| formula | symmetry | case | measured | functional | remark | result |
|---|---|---|---|---|---|---|
| Fe8Ag | I4/mmm | -2.4% biaxial strain in the (001) plane | - | DFT (PBEsol) | - | electronic density of states near the Fermi level (within about 0.2 eV) 0.958 states/eV per atom; near-EF spin polarization -11.14 %; largest atomic spin magnetic moment 2.429 μ_B; E_strain 6.153 meV atom⁻¹; avg. in-plane stress (+ = tension) -3.767 GPa |
| In₃BP₃As | P3m1, #156 | - | - | r2SCAN meta-GGA | - | electronic density of states near the Fermi level (within about 0.2 eV) 0.040 states/eV per atom |
| C₃H₂₀N₄S₁₀ | Fmm2, #42 | - | - | r2SCAN+rVV10 | - | V/N 13.5 Å3/atom |
| Ni₂AuZn | P4/mmm, #123 | under an applied pressure of 5 GPa | - | DFT (PBEsol) | - | magnetization M 0.12 Bohr magnetons per atom |
| InPTe | C2/m, #12 | - | - | MACE-MPA-0+D3(BJ) (machine-learned potential) | - | lowest optical-branch frequency at the BZ center (negative for an imaginary mode) 45.14 cm-1 |
| C₄H₉PO₄S | Pc, #7 | +2% [001] uniaxial strain | - | r2SCAN0 | - | theoretical Eg^dir 6.426 eV |
| CdPbCl₆ | R3̄, #148 | - | - | optB86b-vdW | - | electron effective mass m* 0.51 m_e |
| Ba3SrMg2Si4O14 | Cm | +3% uniaxial strain along [010] | - | rigid-ion Morse (force field) | - | V/N 15.6 Å3/atom |
| HfRhSn | Pnma, #62 | - | - | DFT (PBEsol) | without LO-TO splitting | highest phonon wavenumber at q = 0 (without LO–TO splitting) 222 cm-1 |
| SrPd₂CdAl | I4̄m2, #119 | - | - | DFT-LDA | - | E_f -0.56 eV per atom |
| TaTi2SiC4 | P3m1 | - | - | WC | - | electronic density of states near the Fermi level (within about 0.2 eV) 0.353 states/eV per atom |
| Ti₃IrPt₂Si₃ | P3m1, #156 | - | - | MACE-MPA-0 (machine-learned potential) | - | E_f -0.58 eV per atom |
| CaCu₄P₂ | R3̄m, #166 | - | - | DFT (PBEsol) | - | theoretical band gap 0.00 eV |
| RbFeI3 | P63/mmc | spins up-down-up-down | - | LDA (VWN) | - | magnetization M 0.00 Bohr magnetons per atom |
| BaF₂ | P6₃/mmc, #194 | under an applied pressure of 12 GPa | BaF2 (Fm-3m) at ambient pressure: band gap = 10.6 eV (probably a direct gap, at 298 K, by two-photon absorption) | TPSSh | - | theoretical band gap 7.03 eV |
| Hf3Pt4 | I4/mmm | - | - | MGGAC | - | electronic density of states near the Fermi level (within about 0.2 eV) 0.581 states/eV per atom |
| Ta₄Nb₇ | P1̄, #2 | -0.5% equibiaxial strain in (001) | - | r2SCAN meta-GGA | - | V/N 18.0 Å3/atom |
| GeSi₄C₂ | R3m, #160 | +1% equibiaxial strain in (0001) | - | DFT (PBEsol) | - | electronic density of states near the Fermi level (within about 0.4 eV) 0.198 states/eV per atom; E_strain 0.888 meV atom⁻¹; avg. in-plane stress (+ = tension) 1.306 GPa |
| C₂₈H₁₅N₅ | P1̄, #2 | under an applied pressure of 2 GPa | C28H15N5 (P-1) at ambient pressure: volume = 10.91 Å³/atom (293 K, diffraction) | r2SCAN+D3(BJ) | doubtful: the cell isn't fully relaxed | V/N 9.0 Å3/atom |
| YSc6InN8 | C2/m | +3% biaxial strain in the (001) plane | - | SevenNet-0 (machine-learned potential) | - | V/N 12.6 Å3/atom |
| Mg₂SnSiN₄ | I4̄2m, #121 | - | - | MACE-MPA-0+D3(BJ) (machine-learned potential) | - | V/N 12.1 Å3/atom |
| CaPbGe2O6 | Fm-3m | - | - | HSE06 hybrid DFT | - | theoretical Eg^dir 2.240 eV |
| ZnInGeAs₃ | Cm, #8 | - | - | v2-sregTM | - | electronic density of states near the Fermi level (within about 0.2 eV) 0.018 states/eV per atom |
| HfSi₃C₄ | Amm2, #38 | - | - | revTPSS | - | hole effective mass mh* harmonically averaged over directions 1.436 m_e |